{"compound": "wurtzite InP", "space_group": "P63mc", "system": "-1.6% biaxial strain in the (10-10) plane", "measured": "unstrained InP (F-43m): volume = 25.27 Å³/atom (diffraction)", "method": "r2SCAN", "volume [Å³/atom]": 25.2}
{"compound": "IrCo2PdGa4", "space_group": "R-3m, no. 166", "method": "MACE-MPA-0 (machine-learned potential)", "shear modulus (Hill average) [GPa]": 34.34, "Young's modulus (Hill average) [GPa]": 96.65, "elastic constant C11 [GPa]": 234.5, "elastic constant C12 [GPa]": 149.5, "elastic constant C13 [GPa]": 133.7, "elastic constant C33 [GPa]": 260.8}
{"compound": "Ni9BiSb2O3", "space_group": "P-3m1, no. 164", "system": "+2.4% shear, axes [0001] and [1-100]", "method": "PBEsol", "density of states within about 0.4 eV of the Fermi level [states/eV per atom]": 0.789, "energy relative to the unstrained cell [meV/atom]": 0.034, "shear stress [GPa]": 0.012}
{"compound": "BaRh2Sb2", "space_group": "I4/mmm, no. 139", "method": "PET-MAD-S 1.6 (machine-learned potential)", "formation energy [eV/atom]": -0.78}
{"compound": "TiSn2Pt2S10", "space_group": "P3m1, no. 156", "method": "r2SCAN+rVV10", "density [g/cm³]": 5.358, "mean distance to the nearest neighbour [Å]": 2.468, "lattice constant a [Å]": 3.571, "lattice constant c [Å]": 27.96, "mean distance from the S site to its 3 nearest neighbours [Å]": 2.468}
{"compound": "VAu3", "space_group": "Pm-3m, no. 221", "method": "SOGGA", "lowest optical phonon at the zone centre (negative if imaginary) [cm⁻¹]": 86.79}
{"compound": "ZrWMo2S8", "space_group": "P-6m2, no. 187", "method": "rev-vdW-DF2", "volume [Å³/atom]": 18.8}
{"compound": "Ag6BiSbS4Se4", "space_group": "P1, no. 1", "method": "PBEsol", "density of states within about 0.4 eV of the Fermi level [states/eV per atom]": 0.429}
{"compound": "CsLaCdTe3", "space_group": "Cmcm, no. 63", "system": "uniaxial strain ∥ [100]: -0.75%", "method": "PBEsol", "calculated band gap [eV]": 1.63}
{"compound": "Ga4SiC4", "space_group": "P6_3mc, no. 186", "system": "ε_biax = +1.5% in the (0001) plane, all other strains zero", "method": "HSE06", "calculated smallest direct gap [eV]": 2.683}
{"compound": "Cd4HgS2Te3", "space_group": "Cm", "method": "WC", "calculated band gap [eV]": 0.20}
{"compound": "Li2MgI4", "space_group": "Cmmm, no. 65", "method": "r2SCAN", "remark": "doubtful: two programs disagree under PBEsol", "hole mass (harmonic mean over directions) [m_e]": 0.763}
{"compound": "SrNiPt3S5O3", "space_group": "Cm, no. 8", "method": "PBEsol", "density of states within about 0.4 eV of the Fermi level [states/eV per atom]": 0.395, "spin polarisation near the Fermi level [%]": 11.68, "largest spin moment on one atom [μB]": 1.117}
{"compound": "Zn3Sn3Se2Te4", "space_group": "C2/m", "method": "PBEsol", "volume [Å³/atom]": 25.2}
{"compound": "Sr3PbCu2O6", "space_group": "P-1, no. 2", "system": "ordering with P-1 symmetry, 44% of pairs unlike", "method": "optB88-vdW", "remark": "doubtful: it includes the strain energy of another functional's geometry", "formation energy [eV/atom]": -2.14}
{"compound": "rhombohedral perovskite LaCrO3", "system": "(10-10) biaxial strain, ε = -3%", "measured": "unstrained LaCrO3 (R-3c): a = 5.53, c = 13.354 Å (diffraction); unstrained LaCrO3 (perovskite, Pnma): density = 6.74 g/cm³", "method": "PBEsol", "lattice constant c [Å]": 12.73, "density [g/cm³]": 7.224, "mean distance to the nearest neighbour [Å]": 2.023, "shortest distance from La to its first shell of neighbours [Å]": 2.418, "longest distance from La to its first shell of neighbours [Å]": 2.718, "strain normal to the (10-10) plane [%]": 2.705}
{"compound": "TiPt8", "space_group": "I4/mmm, no. 139", "system": "-3% uniaxial deformation along [110], cell otherwise fixed", "method": "GFN1-xTB (tight binding)", "energy relative to the unstrained cell [meV/atom]": 9.824, "uniaxial stress, positive in tension [GPa]": -7.074}
{"compound": "Cd5ZnSSe5", "space_group": "P3m1, no. 156", "method": "HSE06", "formation energy [eV/atom]": -0.74}
{"compound": "Fe3Co3Ni4", "space_group": "P3m1, no. 156", "method": "EAM (force field)", "remark": "without LO-TO splitting", "highest zone-center phonon frequency [cm-1]": 305}
{"compound": "Fr3CuAg2Bi2", "space_group": "C2/m, no. 12", "system": "ordering with C2/m symmetry, 33% of pairs unlike", "method": "PET-MAD-S 1.6 (machine-learned potential)", "energy relative to the C2/m order with 67% unlike pairs [meV/atom]": 0.670}
{"compound": "wadsleyite (Mg2SiO4)", "system": "(001) biaxial strain, ε = +2.4%", "method": "PET-OMAD-S (machine-learned potential)", "energy relative to the unstrained cell [meV/atom]": 11.02, "mean in-plane stress, positive in tension [GPa]": 7.176}
{"compound": "InSbS2", "space_group": "P4/mmm, no. 123", "method": "r2SCAN", "bulk modulus [GPa]": 63}
{"compound": "LaCoH6", "space_group": "R-3m, no. 166", "method": "r2SCAN", "remark": "doubtful", "hole mass (harmonic mean over directions) [m_e]": 8.738}
{"compound": "Sn2BiSbTe5", "space_group": "P1", "system": "P1 order with 67% unlike pairs", "method": "r2SCAN", "energy relative to the Cm order [meV/atom]": 2.056}
{"compound": "TaWIrRh5", "space_group": "Amm2", "method": "LDA", "density of states within about 0.2 eV of the Fermi level [states/eV per atom]": 0.587}
{"compound": "TiTaRu3Al3", "space_group": "Pmm2", "method": "r2SCAN", "density of states within about 0.2 eV of the Fermi level [states/eV per atom]": 0.612}
{"compound": "GeSc2Te4", "space_group": "I-4m2", "method": "rev-vdW-DF2", "volume [Å³/atom]": 28.8}
{"compound": "NbS", "space_group": "P63/mmc", "system": "started as wurtzite", "method": "HSE06", "calculated band gap [eV]": 0.00}
{"compound": "GaAl4PAs4", "space_group": "Imm2", "method": "r2SCAN-L", "remark": "doubtful", "mean electron effective mass [m_e]": 0.29}
{"compound": "CuPd3Au2Sn8", "space_group": "Pm, no. 6", "method": "OFR2", "density of states within about 0.4 eV of the Fermi level [states/eV per atom]": 0.360}
{"compound": "Mo6Ni7", "space_group": "R-3m, no. 166", "system": "uniaxial strain ∥ [1-100]: +3%", "method": "r2SCAN", "mean transverse strain [%]": -0.954}
{"compound": "Li5Al2", "space_group": "C2/c, no. 15", "method": "PBEsol", "formation energy [eV/atom]": -0.10}